Q: What does r2SCAN meta-GGA give for Zr3O (space group C2/m)?
A: The cell volume per atom is 18.0 A^3/atom.
When Zr3O (R-3c) is measured, the volume is 17.83 Å³/atom (diffraction).

Task: estimate the r2SCAN+U result for Mo7Ni3O20 (space group Cmmm).
Answer: theoretical smallest direct band-gap energy E_g,dir 0.83 eV

Task: estimate the r2SCAN meta-GGA result for BeMg3O4 (space group Pca21).
Answer: theoretical bandgap 5.07 eV

Q: What does r2SCAN+U give for Y2NiSiO6 (space group C2/c)?
A: The mass per unit volume is 4.59 g/cm3.

Q: What does r2SCAN+rVV10 give for La2SnO4 (space group P21/c)?
A: The cell volume per atom is 18.1 A^3/atom.

Q: What does r2SCAN meta-GGA give for Cu2PtCo2 (space group Pmma)?
A: The bulk modulus B is 202 GPa.

Q: What does r2SCAN meta-GGA give for Nb2CaS6 (space group P-1)?
A: The mass per unit volume is 3.52 g/cm3, the E_compound − E_competing phases is 73 meV atom⁻¹, the cohesive energy per atom is 4.93 eV/atom and the density of states at the Fermi level is 0.20 per eV per atom.

Task: estimate the r2SCAN meta-GGA result for the (301) surface of W4TiSi3 (space group I4/mcm).
Answer: WF 4.36 eV